{"compound": "InAlN2", "space_group": "P3m1", "method": "GW (G0W0 from PBE)", "calculated lowest direct band-gap energy E_dir [eV]": 1.895, "experiment": "Al0.5In0.5N (alloy, wurtzite, P63mc): optical gap = 2.56 eV (film, sputtered on sapphire, degenerate n-type 10^20-10^21 cm-3, Burstein-Moss shifted)"}
{"compound": "B1 LaSe", "system": "(001) in-plane biaxial strain of +1.5%", "method": "PBEsol", "atomic volume [Å³ per atom]": 28.0, "experiment": "unstrained LaSe (Fm-3m): volume = 27.60 Å³/atom (diffraction)"}